Calculated properties

InAl2BN4 [Cm] was studied in r2SCAN+rVV10 (remark: doubtful), where its hole mass (harmonic mean over directions) equals 0.833 m_e. HgZnSiTe4 [I-4] was studied in GGA-PBE (remark: doubtful), where its static permittivity equals 15.0. β-scandium was studied in r2SCAN meta-GGA, where its volume equals 25.1 Å³/atom. Measurements on Sc (P63/mmc) find a volume of 25.00 Å³/atom (diffraction). Within GGA-PBE, CoAg [Pm-3m] is found to have a density of 9.598 g/cm³, a mean distance to the nearest neighbour of 2.656 Å, a lattice constant a of 3.067 Å and a shortest distance from Ag to another atom of 2.656 Å. BiFeTe3 [Pm-3m] was studied in r2SCAN+rVV10, where its volume equals 27.5 Å³/atom. tetradymite-type Sb2SeTe2 ([11-20], [0001] shear strain component = +2.25%) was studied in PBE+D3(BJ), where its lowest optical phonon at the zone centre (negative if imaginary) equals 46.92 cm⁻¹. In2Ga3Al3N8 [Pm] (Pm order with 43% unlike pairs) was studied in HSE06@PBE, where its theoretical smallest direct gap equals 2.156 eV. TiVO4 [Pmn21] ([001], [100] shear strain component = +4.5%) was studied in PBE+U, where its net moment equals 0.17 μB/atom. Within GGA-PBE, Pb2SeTe [P3m1] (remark: without LO-TO splitting) is found to have a top optical phonon of 114 cm-1. Within GGA-PBE, YFe5 [P6/mmm] (-1% equibiaxial strain in (0001)) is found to have a net moment of 1.53 μB/atom. ZrTe2O8 [P-3m1] was studied in r2SCAN meta-GGA (remark: doubtful: it includes the strain energy of another functional's geometry), where its energy of formation equals -1.58 eV/atom. La4HfZr2O12 [R-3] (+2% axial strain along [11-20] at fixed cross-section) was studied in PET-OMat-S (machine-learned potential), where its energy relative to the unstrained cell equals 4.774 meV/atom and its uniaxial stress, positive in tension equals 5.393 GPa. Within r2SCAN meta-GGA, ZrVC2 [P4/mmm] is found to have an elastic constant C13 of 113.5 GPa, an elastic constant C33 of 546.7 GPa, an elastic constant C44 of 173.2 GPa, a Poisson's ratio (Hill average) of 0.208, a longitudinal speed of sound in a polycrystal of 8.924 km/s and a transverse speed of sound in a polycrystal of 5.421 km/s. Within GGA-PBE, MgCdZnO3 [P3m1] (+0.75% uniaxial strain along [1-100]) is found to have an energy relative to the unstrained cell of 0.280 meV/atom and a uniaxial stress, positive in tension of 1.116 GPa. YCuZn [Imm2] was studied in GGA-PBE, where its energy of formation equals -0.33 eV/atom. Within GGA-PBEsol, Ni4AuCuSn2 [R-3m] (+3% equibiaxial strain in (0001)) is found to have a lattice constant a of 4.364 Å, a lattice constant c of 20.48 Å, a density of 10.81 g/cm³, a mean distance to the nearest neighbour of 2.508 Å, a shortest distance from Cu to its first shell of neighbours of 2.484 Å and a longest distance from Cu to its first shell of neighbours of 2.644 Å. Au5Ag3Sn8 [P-3m1] was studied in PET-OMat-S (machine-learned potential), where its volume equals 24.0 Å³/atom. Within HSE06@PBE, Cs2RbYCl6 [Fm-3m] is found to have a theoretical band gap of 6.23 eV. BaPbNb2O6 [Fm-3m] was studied in GGA-PBE, where its bulk modulus equals 174 GPa. cubic trilithium bismuthide [Fm-3m] (-2.25% axial strain along [111] at fixed cross-section) was studied in r2SCAN meta-GGA (remark: without LO-TO splitting), where its top optical phonon equals 342 cm-1. Within GGA-PBEsol, InGaN2 [R-3m] is found to have an energy of formation of 0.06 eV/atom. In4Se3S [P3m1] was studied in rev-vdW-DF2, where its energy of formation equals -0.51 eV/atom. CdZnSe2 [P3m1] was studied in GLLB-SC, where its theoretical smallest direct gap equals 1.609 eV. Experiment gives CdZnSe2 (alloy, F-43m) a band gap of 2.1 eV (experimental value quoted from Adachi's 2009 compilation). Within PBE+U, perovskite yttrium orthochromite (remark: not the ground state) is found to have a net moment of 0.60 μB/atom. BaPbSn2O6 [P4/mmm] was studied in LAK, where its theoretical smallest direct gap equals 3.011 eV. Al4P2AsSb [Pmm2] was studied in PET-OMat-S (machine-learned potential), where its lowest optical phonon at the zone centre (negative if imaginary) equals 71.80 cm⁻¹. Cd2SSe [P3m1] (+2.4% equibiaxial strain in (10-10)) was studied in PET-OMat-S (machine-learned potential), where its energy relative to the unstrained cell equals 7.047 meV/atom and its mean in-plane stress, positive in tension equals 1.666 GPa. SbSe3 [P4/mmm] ([001], [100] shear strain component = +5.4%) was studied in PBEsol+D3+SOC (remark: doubtful), where its mean Fermi velocity equals 10.32 10⁵ m/s. rhombohedral caesium germanium bromide ([0001], [11-20] shear strain component = +2.25%) was studied in GW (G₀W₀@PBEsol), where its theoretical band gap equals 1.08 eV. IrCoNi2Si4 [Pm] was studied in GGA-PBE, where its energy of formation equals -0.51 eV/atom. BeHgZn2Te4 [Pm] was studied in GGA-PBEsol, where its energy of formation equals -0.28 eV/atom. Within GGA-PBE, ScGaO3 [Pnma] (+1.5% uniaxial strain along [001], other dimensions held) is found to have an energy relative to the unstrained cell of 2.148 meV/atom and a uniaxial stress, positive in tension of 4.698 GPa.